Compound, Space group, System, Method, Remark, Result, measured
Zn₃Fe₃Ge₄, "Im-3m, no. 229", -, r²SCAN, -, E_f 0.25 eV/atom, -
WVLaKO₆, "R-3, no. 148", -, HSE06, -, average volume per atom 12.5 Å³ per atom, -
Ga₄Co₇Cr₅, "P-43m, no. 215", -, r²SCAN, -, net magnetic moment μ 0.58 μB/atom, -
TaY₂Te₅, "Pnma, no. 62", -, r2SCAN+rVV10, the magnetic order is undecided, net magnetic moment μ 0.12 μB/atom, -
Rh₃MnSb₄, "P2₁/m, no. 11", -, r2SCAN+rVV10, -, E_f -0.43 eV/atom, -
Fe₂₃O₃₂, "C2/m, no. 12", -, r2SCAN+U, -, net magnetic moment μ 0.55 μB/atom, -
CuY, "Cmcm, no. 63", -, r²SCAN, -, average volume per atom 21.5 Å³ per atom, -
cubic potassium hexachlororhenate, -, -, r2SCAN+rVV10, -, average volume per atom 25.6 Å³ per atom, volume = 26.64 Å³/atom (diffraction)
W₄ZrB₅, "Cmcm, no. 63", -, r²SCAN, -, compression modulus 317 GPa, -
LiKO₂, "P6₃/mmc, no. 194", -, HSE06, -, theoretical min. direct gap 3.47 eV, -
Al₅Ca₂F₁₉, "P-1, no. 2", -, r²SCAN, -, E_f -3.93 eV/atom, -
Sr7Ni2Pd15, P-3m1, -, r²SCAN, -, E_f -0.56 eV/atom, -
Zn₄HgSe₅, "C2, no. 5", -, HSE06, -, theoretical min. direct gap 1.71 eV, -
AlGaTe₂, "Cmc2₁, no. 36", -, r²SCAN, -, high-frequency dielectric constant ε∞ (r2SCAN) 6.95, -
La₂Ca₃N₄, "P-3m1, no. 164", -, r²SCAN, -, crystallographic density Dx 4.51 g/cm3; energy relative to competing phases 223 meV atom⁻¹; E_coh 4.68 eV/atom, -
GaFeN₂, "I-42d, no. 122", -, r²SCAN, -, shear modulus μ 80 GPa; elastic modulus 210 GPa, -
InGe₃N₅, "Pc, no. 7", -, r²SCAN, -, average volume per atom 13.3 Å³ per atom, -
WNi₂O₅, "P-1, no. 2", -, r2SCAN+U, -, maximum on-site magnetic moment 1.66 μB; magnetization 0.00 T; magnetic energy difference ΔE = E_other − EFM (lowest-energy other order) -16 meV per magnetic atom, -
Co₃O₂F₄, "P4₂/mnm, no. 136", -, r²SCAN, -, net magnetic moment μ 0.00 μB/atom, -
B₂AsP, "I-42d, no. 122", -, r2SCAN+rVV10, -, E_f -0.30 eV/atom, -
Mo₉Ge₇, "I-42m, no. 121", spin-restricted, r²SCAN, -, theoretical VBM–CBM gap 0.00 eV, -
BiSc₂Te(10-11) slab, "P-6m2, no. 187", -, r²SCAN, -, surface formation energy 0.87 J/m2, -
WSi2B2, Aea2, -, HSE06, -, theoretical min. direct gap 1.71 eV; theoretical Eg (with SOC) 1.34 eV, -
dinickel boride(111) slab, "I4/mcm, no. 140", spin-restricted, r²SCAN, -, E_vac − EF 4.95 eV, -